DFT results

r2SCAN meta-GGA predicts that CdScHf2N2 (P63/mmc) has a V/N of 15.0 A^3/atom.

r²SCAN+rVV10 predicts that Cs3Ta18W12Sn2Sb4 (C2/m) has a V/N of 21.4 A^3/atom.

r2SCAN meta-GGA predicts that Hf2CSb2 (P-3m1) has a V/N of 21.4 A^3/atom.

r2SCAN meta-GGA gives NiHf3S6 (P21/m) a V/N of 20.0 A^3/atom.

HSE06 hybrid DFT predicts that Ca3Sn2O7 (Cmc21) has a V/N of 13.0 A^3/atom.

r²SCAN+D4 predicts that Sc4Se3SCl4 (P21/m) has a V/N of 24.5 A^3/atom.

DFT (PBEsol) gives CuBe3AlO5 (P63mc) a V/N of 8.0 A^3/atom.

r²SCAN+U+rVV10 gives CoO (P4/nmm) a V/N of 11.1 A^3/atom. As measured, CoO (Fm-3m) has a volume of 9.68 Å³/atom (diffraction).

r²SCAN+rVV10 predicts that ScZr3Si4Te4 (P4mm) has a V/N of 22.3 A^3/atom.

r2SCAN meta-GGA gives HfGa2Al (P-3m1) a V/N of 16.7 A^3/atom.

r2SCAN meta-GGA gives KNa11BiNb3O16 (Cm) a V/N of 12.8 A^3/atom.

r2SCAN meta-GGA gives Sr4Sb2O (I-42d) a V/N of 40.5 A^3/atom.

DFT (PBEsol) predicts that LaMo6Se6S2 (R-3) has a V/N of 19.8 A^3/atom.

DFT (PBEsol) predicts that PtSi15O32 (C2/m) has a V/N of 8.0 A^3/atom.

r2SCAN meta-GGA predicts that La3Pt4 (Immm) has a V/N of 24.4 A^3/atom.

r2SCAN meta-GGA predicts that Sc2CSb (R-3m) has a V/N of 18.1 A^3/atom.

r2SCAN meta-GGA predicts that CoNi5Cu5ZnH6 (Pmmm) has a V/N of 8.1 A^3/atom.

r²SCAN+rVV10 gives Sb4(AsN3)(N2)(N3)10 (P1) (no spin) a V/N of 15.2 A^3/atom.

r²SCAN+rVV10 gives NbNF (P4/mmm) a V/N of 12.1 A^3/atom.

r2SCAN meta-GGA gives cubic GeTe a V/N of 26.7 A^3/atom. Experiment gives it a volume of 27.27 Å³/atom (diffraction).

r2SCAN meta-GGA predicts that Ca2Al2SiO7 (P21) has a V/N of 12.4 A^3/atom. When Ca2Al2SiO7 (P-421m) is measured, the volume is 12.57 Å³/atom (diffraction).

r²SCAN0 predicts that Er6AuAl5O18 (P21) has a V/N of 10.3 A^3/atom.

r²SCAN+rVV10 predicts that EuHg7P16 (P-6m2) has a V/N of 21.5 A^3/atom.

HSE06 hybrid DFT predicts that Sr16AcBi7Sc7PaO48 (P1) has a V/N of 14.1 A^3/atom.

r2SCAN meta-GGA gives Hf2Pb2B (P-3m1) a V/N of 23.0 A^3/atom.

r2SCAN meta-GGA predicts that ScPdAs (F-43m) has a V/N of 18.9 A^3/atom.

r²SCAN+rVV10 predicts that La2GaO2Cl (P4/nmm) has a V/N of 20.8 A^3/atom.

r2SCAN meta-GGA gives Y9N11 (P4/mmm) a V/N of 15.4 A^3/atom.

r2SCAN meta-GGA gives RbBiO3 (Fd-3m) a V/N of 17.2 A^3/atom.

r2SCAN meta-GGA predicts that Mg3AsN (Cmcm) has a V/N of 15.4 A^3/atom.

r2SCAN meta-GGA gives Hf3Os4Sn (P4/mmm) a V/N of 16.9 A^3/atom.

r2SCAN meta-GGA predicts that B7AsO12 (P213) has a V/N of 15.9 A^3/atom.